formula, symmetry, case, experiment, method, remark, smallest direct energy gap from single-shot GW with r²SCAN orbitals and eigenvalues [eV], G₀W₀/r²SCAN gap difference E_g(direct) − E_g(fundamental) [eV]
calcite CaCO3, R-3c, start: r²SCAN, -, G0W0@r2SCAN, -, 9.17, 0.32
ZnAlSbTe, "R3m, no. 160", start: r²SCAN, -, G0W0@r2SCAN, -, 2.29, 0.00
LaYO2(O2), "Cm, no. 8", start: r²SCAN, -, G0W0@r2SCAN, -, 6.28, 0.13
Rb2CuTaS4, "Fddd, no. 70", start: r²SCAN, -, G0W0@r2SCAN, -, 3.94, 0.17
Ti3O3N2, "Cmcm, no. 63", start: r²SCAN, -, G0W0@r2SCAN, -, 2.89, 0.12
CaSn2O3, "Pnma, no. 62", start: r²SCAN, -, G0W0@r2SCAN, -, 2.64, 0.10
Al2CS, "I-42d, no. 122", start: r²SCAN, -, G0W0@r2SCAN, -, 2.97, 0.00
Nd4O4Se3, "Amm2, no. 38", start: r²SCAN, "optical gap 1.9 eV (roughly, at an unstated temperature, by diffuse reflectance)", G0W0@r2SCAN, 4f levels left out, 2.60, 0.10
Ba(BF4)2, "C2/m, no. 12", start: r²SCAN, -, G0W0@r2SCAN, -, 13.54, 0.01